{"formula": "AsCsSiTe", "sg": "P1̄", "xc": "r²SCAN", "atomic volume [A^3/atom]": 37}
{"formula": "Ni12Sb3As2", "sg": "P2/m", "xc": "r²SCAN+rVV10", "atomic volume [A^3/atom]": 13}
{"formula": "Al₂As₂GeO₁₂Si", "sg": "Cmm2", "xc": "r²SCAN", "atomic volume [A^3/atom]": 9}
{"formula": "TiSiTe4", "sg": "Cmc21", "xc": "r²SCAN+rVV10", "atomic volume [A^3/atom]": 28}
{"formula": "C₂Cl₆NTa₆", "sg": "P3̄1m", "xc": "r²SCAN+rVV10", "atomic volume [A^3/atom]": 17}
{"formula": "CuNa₃Se₂", "sg": "R3̄c", "xc": "r²SCAN", "atomic volume [A^3/atom]": 25}
{"formula": "K₆O₉W₂", "sg": "Fm3̄m", "xc": "r²SCAN", "atomic volume [A^3/atom]": 25}
{"formula": "CaFe15InSi15O48", "sg": "P1", "xc": "r²SCAN+U", "atomic volume [A^3/atom]": 11}
{"formula": "Be₃Te₄Zn", "sg": "P4̄m2", "xc": "r²SCAN", "atomic volume [A^3/atom]": 24}
{"formula": "Sb₄Te", "sg": "C2/m", "xc": "r²SCAN+D4", "atomic volume [A^3/atom]": 32}
{"formula": "LuO₃Ti perovskite", "xc": "r²SCAN+U", "atomic volume [A^3/atom]": 11}
{"formula": "Zr19N20", "sg": "R-3m", "xc": "r²SCAN", "atomic volume [A^3/atom]": 12}
{"formula": "BaCu₂S₄Zr", "sg": "P222₁", "xc": "r²SCAN+rVV10", "atomic volume [A^3/atom]": 25}
{"formula": "calcium tellurate", "sg": "Pbcn", "xc": "r²SCAN", "atomic volume [A^3/atom]": 14, "lab value": "CaTeO4 (Pna21): volume 16.87 Å³/atom (293 K, diffraction)"}
{"formula": "β-tin monosulfide", "xc": "optB86b-vdW", "atomic volume [A^3/atom]": 24, "lab value": "SnS (Pnma): volume 24.31 Å³/atom (diffraction)"}
{"formula": "PtMo2O8", "sg": "Pnnm", "xc": "HSE06", "atomic volume [A^3/atom]": 17}
{"formula": "CaCN2", "sg": "R-3m", "xc": "r²SCAN", "atomic volume [A^3/atom]": 14, "lab value": "volume 14.54 Å³/atom (diffraction)"}
{"formula": "MoGe2", "sg": "Fddd", "xc": "r²SCAN", "atomic volume [A^3/atom]": 15, "lab value": "MoGe2 (Pnma): volume 15.65 Å³/atom (diffraction)"}
{"formula": "In₂Ru₄Ta₃", "sg": "I4/mmm", "xc": "r²SCAN", "atomic volume [A^3/atom]": 17}
{"formula": "KBa3Hf2TaO10", "sg": "P4/mmm", "xc": "r²SCAN", "atomic volume [A^3/atom]": 15}
{"formula": "Ga₃Ni₉Y₅", "sg": "P3m1", "xc": "r²SCAN", "atomic volume [A^3/atom]": 16}
{"formula": "MnAlN2", "sg": "P3m1", "xc": "r²SCAN", "atomic volume [A^3/atom]": 11}
{"formula": "C₃GeTi₄", "sg": "R3̄m", "xc": "r²SCAN", "atomic volume [A^3/atom]": 12}
{"formula": "Gd2Mo3O12", "sg": "C2/c", "xc": "HSE06", "atomic volume [A^3/atom]": 14, "lab value": "volume 13.74 Å³/atom (300 K, diffraction)"}